At the GFN1-xTB (tight binding) level, Sb incorporated on the Nb sublattice (Sb_Nb) (site 1 of 3) in Nb₂SSe₃ (P6̄m2, No. 187) (1 in 12) (remark: doubtful: it relaxed to a cell whose proportions differ from the given one's by over 8%) shows a DOS near EF (about ±0.4 eV) of 1.013 states/eV per atom.
At the r2SCAN+SOC level, SrPdGa (P6̄2m, No. 189) shows a calculated band gap of 0.0 eV.
According to MS-PBEl, a neutral missing Ni atom (v_Ni) (site 1 of 2) in AgNiSO₄F (P1̄, No. 2) (32-atom cell) has a net magnetic moment of the simulation cell (spin only) of 4 Bohr magnetons and a maximum local spin moment of 1.778 Bohr magnetons.
At the PBEsol level, a (100) film of MnPd2Ga (about 8 Å thick ({110} on the underlying tetragonal axes), with Cd for the outermost Ga) (remark: doubtful) shows a DOS near EF (about ±0.2 eV) of 0.518 states/eV per atom and a spin polarisation in the vicinity of the Fermi level of -37.91 %.
At the r2SCAN+rVV10 level, RbTlAu₂I₄ (I222, No. 23) shows an atomic volume of 38 A^3/atom.
According to r2SCAN, Zn incorporated on the Pt sublattice (Zn_Pt) in fluorite-type PtSn₂ (Fm3̄m, No. 225) (1 in 8) has an a of 6.505 angstrom, an average distance from the impurity site to the 8 nearest atoms of 2.838 angstrom and a volume change per atom of 1.139 %.
According to r2SCAN, ScPd (Cmcm, No. 63) has an atomic volume of 19 A^3/atom. In the lab, ScPd (Pm-3m) shows a volume of 17.69 Å³/atom (diffraction).
According to vdW-DF3-opt2, the (100) surface of RbCuF3 (I4/mcm) (11.8 Å film) (remark: doubtful: it includes the strain energy of another functional's geometry) has a γ_surf of 0.5 J/m².
At the LDA level, La₄CoCl₅ (C2/m, No. 12) (remark: doubtful: the gap is so narrow that the bands may be crossed or inverted) shows a calculated minimum vertical band gap of 0.147 eV.
At the PET-OMAD-S+D3(BJ) (machine-learned potential) level, Lu incorporated on the Ti sublattice (Lu_Ti) in cubic perovskite SrTiO₃ (1 in 8) shows a substitution energy E_sub of 4.1 eV.
According to PBEsol, elpasolite Cs₂NaLaCl₆ has a one-third of the trace of the high-frequency dielectric tensor of 2.799, a polarization-averaged long-wavelength refractive index of 1.673 and a birefringence (ne − no) of 0.000.
At the r2SCAN level, a slab model of the (110) surface of Ta₃NbMn₂ (about 9 Å thick ({110} on the underlying cubic axes), with Re for the outermost Mn) shows an electron work function of 4.7 eV.
At the r2SCAN+SOC level, a neutral missing In atom (v_In) (next to 3 Ca, 6 In and 3 Pd) in CaPdIn₄ (P2₁/m, No. 11) (24-atom cell) shows a DOS near EF (about ±0.4 eV) of 0.411 states/eV per atom.
According to PBEsol, LaRhPF(100) (P4/nmm, No. 129) (5.8 Å film) has an electron work function of 3.7 eV.
At the HSE06 level, neutral O in an interstitial position (Oᵢ) in HfZr₃NbN₅ (R3m, No. 160) (30-atom cell) shows a DOS near EF (about ±0.4 eV) of 0.250 states/eV per atom.
According to r2SCAN, As substituting for S (5-fold site) in Ba6ZrS8 (Fm-3m) (1 in 16) has an a of 12.62 angstrom, an average distance from the dopant site to its nearest neighbor of 2.784 angstrom and a volume change per atom of 0.907 %.
At the PBEsol level, the (010) surface of ScFeCo2Sb2 (Pmn21) (8.2 Å film) shows an electron work function of 3.9 eV.
At the HSE06 level, a neutral missing Sc atom (v_Sc) (7-fold site) in CsSc₃Cu₂Te₆ (C2/m, No. 12) (36-atom cell) shows a calculated width of the largest electronic gap close to EF of 0.798 eV and a calculated gap between the highest occupied and lowest unoccupied levels of 0.000 eV.
At the r2SCAN level, Pd incorporated on the Si sublattice (Pd_Si) in A15 Nb₃Si (Pm3̄n, No. 223) (1 in 8) shows a DOS near EF (about ±0.4 eV) of 0.968 states/eV per atom.
At the r2SCAN level, Se incorporated on the In sublattice (Se_In) in InSb (P3m1, No. 156) (1 in 18) (remark: doubtful: the moment doesn't fit the electron count, so bands are partly filled on this k-mesh) shows a net magnetic moment of the simulation cell (spin only) of 0.749 Bohr magnetons and a maximum local spin moment of 0.159 Bohr magnetons.
According to r2SCAN, wolframite-type FeVO₄(001) (9.5 Å film) (remark: not the ground state) has a calculated band gap of 1.1 eV. As measured, bulk FeVO4 (P-1) has an optical gap of 2.1 eV.
According to r2SCAN+SOC, Sn incorporated on the Nb sublattice (Sn_Nb) (6-fold site) in Nb₃B₂ (P4/mbm, No. 127) (1 in 18) (remark: doubtful: it includes the strain energy of another functional's geometry) has a substitution energy E_sub of 4.2 eV.
At the EV93 level, FeGe₂ (P4₂/mnm, No. 136) shows a calculated gap between the highest occupied and lowest unoccupied levels of 0.098 eV.
At the HSEsol level, a sheet of CaGe2As2 (R-3m) (3 layers) (remark: doubtful: the gap is so narrow that the bands may be crossed or inverted) shows a calculated band gap of 0.1 eV.